Computed values

IrO$_2$ (P4$_2$/mnm), (100) slab, 4.5 Å film by PBE → density of states N(E) averaged over approximately E$_F$ ± 0.2 eV 0.924 states/eV per atom
TiGe2O6 (C2), (001) surface, 5.8 Å film by r2SCAN+rVV10 → ionisation energy 7.49 eV
hexagonal Laves phase ZrOs$_2$, (10$\bar{1}$0) slab, 4.5 Å film by LDA (remark: doubtful: it includes the strain energy of another functional's geometry) → surface energy γ 3.33 J/m2
CsCl-type LiAg by PBE → V/N 16.0 Å³ per atom [experiment: volume = 15.90 Å³/atom (diffraction)]
Li$_2$TaNbO$_6$ (R3) by PBE → theoretical band gap 3.51 eV
Hg$_2$ZnTe$_3$ (C2) by HSE06@PBE (remark: doubtful: the step to a band edge, which was taken from another method's bands, may not hold here) → theoretical band gap 1.12 eV
2H-WSe2 (P63/mmc), P substituting for Se, 1 in 16 by rVV10 → cell parameter a 3.357 angstrom, cell parameter along the c axis 13.02 angstrom, average distance from the impurity site to the 3 nearest atoms 2.432 angstrom, per-atom volume change ΔV/V$_0$ -0.993 %
SnGe$_2$SiO$_8$ (P2) by SevenNet-l3i5 (machine-learned potential) → bulk modulus B$_0$ 217 GPa
In$_2$GaN$_3$ (C2/m), neutral vacant gallium site, under +2.25% of biaxial strain in the (10-10) plane ({211} on the underlying cubic axes), 24-atom cell by PBE (remark: doubtful: the moment doesn't fit the electron count, so bands are partly filled on this k-mesh) → total spin moment per cell 2.038 Bohr magnetons, maximum atom-resolved spin moment 0.320 Bohr magnetons
hcp Ru (P63/mmc), (0001) surface, 10.6 Å film by PBEsol → work function φ 5.07 eV [experiment: work function = 5.4 eV (hcp, single crystal, (0001) face)]
Al5P3As2 (Imm2), (100) surface, 7.9 Å film by PBE+D3 → ionisation energy 5.75 eV
Ge$_2$N$_2$O (Cmc2$_1$), (110) slab, 4.9 Å film by PBE0@PBE → ionisation energy 7.87 eV
ordered W$_{0.5}$Mo$_{0.5}$Se$_2$ (P$\bar{6}$m2), neutral vacant selenium site (next to 3 W), 24-atom cell, from the pure elements by PBE (remark: doubtful: it includes the strain energy of another functional's geometry) → formation energy E$_f$ 2.66 eV
Sr$_4$PdPb (Pmn2$_1$), (100) slab, 10.7 Å film by vdW-DF-cx → work function φ 1.35 eV
NbAl$_{12}$ (Im$\bar{3}$), aluminum-site zinc, 1 in 24 by PBEsol → substitution energy 0.36 eV
PdNi (R-3m), (10-11) surface, 7.0 Å film by MACE-MPA-0 (machine-learned potential) → surface energy γ 1.61 J/m2
GaAl$_2$P$_3$ (Imm2), phosphorus-site arsenic (next to 2 Al and 2 Ga), 1 in 15 by PBE → theoretical widest band gap in the vicinity of the Fermi level 1.605 eV, theoretical gap between the highest occupied and lowest unoccupied levels 1.605 eV
ordered Sn$_{0.5}$Ge$_{0.5}$O$_2$ (P2$_1$/c), tin-site indium, 25% In by SCAN → theoretical widest band gap in the vicinity of the Fermi level 1.241 eV, theoretical gap between the highest occupied and lowest unoccupied levels 0.000 eV
Pd, (111) slab, 20.5 Å film by PBE → surface energy γ 1.27 J/m2 [experiment: Pd (fcc, Fm-3m): mean surface energy = 2.1 J/m²]
Y$_2$Sc$_3$N$_5$ (Immm), (010) slab, 4.7 Å film by r2SCAN → electron affinity 2.21 eV
Sb$_2$O$_5$ (C2/c) by mBJ → theoretical widest band gap in the vicinity of the Fermi level 2.020 eV, theoretical gap between the highest occupied and lowest unoccupied levels 2.020 eV [experiment: Sb2O5 (phase not stated): band gap = 3.0 eV (anodic passive film on the metal)]
Sc$_2$AuGaTe$_5$ (P3m1), neutral vacant tellurium site (site 3 of 5), 36-atom cell, from the pure elements by rev-vdW-DF2 → formation energy E$_f$ 1.61 eV
W3MoTe8 (Pm) by PBE+D3(BJ) → ΔE$_f$ -0.12 eV/atom
In3PAsSb (Cm), (010) surface, 8.7 Å film by HSE06 → electron affinity 3.64 eV